Calculated properties

dimanganese silicate olivine
functional: r²SCAN+D3
remark: D3 may have made this false
formation enthalpy: -2.5 eV per atom
observed: formation enthalpy = -1730.5 kJ/mol (298 K)

h-terbium indate
functional: r²SCAN+D4
remark: 4f levels left out
calculated energy gap: 2.6 eV

pyrite-type manganese disulphide
functional: SCAN
formation enthalpy: -0.7 eV per atom
observed: formation enthalpy = -223.8 kJ/mol, or -0.7732 eV/atom (hauserite, 298.15 K)

pyrochlore neodymium zirconium oxide
functional: revTPSS
remark: 4f levels left out
calculated min. direct gap: 3.54 eV

orthorhombic BeSiN2 [Pna21]
functional: LAK
V/N: 8 Å^3/atom
observed: volume = 8.36 Å³/atom (diffraction)

CrB-type PrNi
functional: vdW-DF3-opt2
a-axis lattice constant: 3.824 angstrom
lattice parameter b: 10.538 angstrom
unit-cell parameter c: 4.316 angstrom
observed: a = 3.831, b = 10.543, c = 4.369 Å (diffraction, on the paper's own axes)

Ni [Fm-3m]
functional: RPBE
rigidity modulus μ of the isotropic aggregate: 89.8 GPa
polycrystalline Young's modulus E: 231 GPa
isotropic Poisson ratio ν: 0.286
second-order elastic constant C11: 255 GPa
second-order elastic constant C12: 142 GPa
second-order elastic constant C13: 142 GPa
observed: shear modulus = 75.8 GPa (polycrystal, 293 K, soft), Young's modulus = 210 GPa (approximate), Poisson's ratio = 0.312 (293 K, unmagnetised, soft), C11 = 246.5 GPa (cubic, single crystal, 298 K), C12 = 147.3 GPa (cubic, single crystal, 298 K)

MnWO4 [P2/c]
functional: HSE
remark: the highest of several in any direction
longitudinal-optical (LO) phonon frequency at the Brillouin zone center: 912 1/cm

hexagonal cadmium monosulfide, geometry optimized at the r²SCAN+rVV10 level
functional: HSE
calculated energy gap: 2.2 eV
observed: band gap = 2.42 eV

barium zinc diphosphate [P-1, no. 2]
functional: HSE06+D3
calculated energy gap: 6.6 eV

CsSmGeSe4 [P212121]
functional: r²SCAN
formation enthalpy: -1.4 eV per atom

sphalerite (zinc monosulfide)
functional: HSE
calculated min. direct gap: 3.28 eV
observed: band gap = 3.84 eV (β, zincblende)

chalcopyrite CuGaTe2 [I-42d]
functional: MS2
formation enthalpy: -0.2 eV per atom
observed: formation enthalpy = -168.2 kJ/mol

BIBO (BIBO)
functional: GGA-PBEsol
compression modulus: 46 GPa
observed: bulk modulus = 38 GPa (high-pressure powder XRD)

sulvanite Cu3VS4 [P-43m, no. 215]
functional: DFT-LDA
remark: the highest of several
longitudinal-optical (LO) phonon frequency at the Brillouin zone center: 465 1/cm

body-centered cubic elemental barium
functional: LAK
second-order elastic constant C33: 13.0 GPa
second-order elastic constant C44: 8.6 GPa
second-order elastic constant C66: 8.6 GPa
observed: C44 = 9.5 GPa (single crystal)

dicalcium cuprate [Immm, no. 71]
functional: revPBE
V/N: 13 Å^3/atom
observed: volume = 12.56 Å³/atom (diffraction)

schafarzikite (FeSb2O4)
functional: r²SCAN+D3
remark: D3 may have made this false
V/N: 15 Å^3/atom
observed: volume = 15.60 Å³/atom (diffraction)

chalcopyrite copper thiogallate
functional: DFT-LDA
formation enthalpy: -0.6 eV per atom

C14 Laves phase NbFe2 [P63/mmc]
functional: r²SCAN+rVV10
V/N: 14 Å^3/atom

tetragonal BiOCl [P4/nmm]
functional: optB86b-vdW
V/N: 19 Å^3/atom
observed: volume = 18.59 Å³/atom (diffraction)

trigonal strontium digermanide
functional: revTPSS
a-axis lattice constant: 4.128 angstrom
unit-cell parameter c: 5.090 angstrom
observed: a = 4.104, c = 5.165 Å (diffraction)

pyrite-type silicon diarsenide [Pa-3, no. 205]
functional: rev-vdW-DF2
formation enthalpy: 0.0 eV per atom
observed: SiAs2 (Pbam): formation enthalpy = -11.1 kJ/mol (298 K, direct synthesis drop calorimetry)

LuFe2O4 [R-3m, no. 166]
functional: r²SCAN+D4
a-axis lattice constant: 3.411 angstrom
unit-cell parameter c: 24.920 angstrom
observed: a = 3.433 Å ((1,1)-type)